First-principles data

[DFT-PBEsol] Ti3MoAl2 (P-3m1), (10-10) surface, 15.4 Å film: work function Φ = 3.99 eV
[DFT (r2SCAN)] Cu2PdY3 (P4/mmm): ΔHf = -0.46 eV atom⁻¹
[DFT (LDA)] Al12Ni(001) surface (Im-3), 7.5 Å thick: computed electronic band gap = 0.00 eV
[hybrid DFT (HSE06)] BeSiSb2(110) surface (I-42d), 6.1 Å thick (remark: doubtful): work function Φ = 5.08 eV
[DFT-PBEsol] chalcopyrite MgSiP2, Nb atom occupying a Mg lattice site, 1/10 substitution: computed largest gap near EF = 0.889 eV, computed HOMO-LUMO energy gap ΔEHL = 0.000 eV [experiment: undoped MgSiP2 (chalcopyrite, I-42d): band gap = 2.34 eV (UV-vis-NIR transmittance)]
[HISS] Zr4AlAs (P4/mcc), (101) surface, 6.3 Å film (remark: doubtful: it includes the strain energy of another functional's geometry): surface energy = 1.95 J/m2
[r2SCAN+D3(BJ)] AgAs2(001) surface (P2_1/c), 11.6 Å thick: E_vac − E_CBM = 4.82 eV
[MS1] ZnPdMgBa (R3m), In atom occupying a Mg lattice site, 1/8 substitution (remark: doubtful: it includes the strain energy of another functional's geometry): substitutional energy = -0.27 eV